DFT results

crystal  symmetry  system  functional  remark  calculated band gap [eV]  experimental value
La3InCu4O8  #166  -  PBEsol  -  1.5  -
LaZn2Al2  P4/mmm  on the lattice of SrZn2Al2  optPBE-vdW  -  0.0  -
Y2Hf2O7  C2/m  -  HSE06  -  6.0  -
RbNbO3  R3m  -  PBEsol  -  2.4  -
Pd5In  #65  -  HSE06  -  0.0  -
TiS  P63/mmc  +1.5% shear strain between [11-20] and [1-100]  PBEsol  -  0.0  -
Mg2Ti2Pd  #139  -  HISS  -  0.0  -
Y4Se3OF4  #107  -  HSE06  -  2.7  -
delafossite AgAlO2  R-3m  -  HSE06  -  2.8  optical gap = 3.6 eV (powder, diffuse reflectance)
Al2PSb  #156  +1% biaxial strain in the (0001) plane  HSE06  -  0.9  -
Li4Se3S  P3m1  +1.8% shear strain between [0001] and [11-20]  r2SCAN  -  0.6  -
YAg2Zn2  #139  +2.4% biaxial strain in the (110) plane  r2SCAN-L  -  0.0  -
TiCu3  #139  on the lattice of TiAl3  PBEsol  -  0.0  -
NiPtBr6  #148  -  r2SCAN  not the ground state  0.6  -
Mg3HgTe4  #215  at 2 GPa  HSE06  -  2.1  -
Cd5S2Se2Te  #160  -  HSE06  -  0.8  -
CsKLi2Te2  P4mm  -  DD-RSH-CAM  -  3.5  -
Sr4SnSi2GeO12  #1  -  GW (G₀W₀@HSE06)  -  5.8  -
P2O3  #43  -  HISS  -  5.9  -
MoPt3  #59  +1.6% biaxial strain in the (100) plane  HISS  -  0.0  -
SrZn5  #191  on the lattice of SrPt5  r2SCAN+rVV10+SOC  -  0.0  -
Ga2Al3P3As2  Imm2  -  HSE06  -  2.1  -
VNb2  #139  -  r2SCAN+SOC  -  0.0  -
Al3PAs2  Imm2  +3% biaxial strain in the (001) plane  PBEsol  -  1.1  -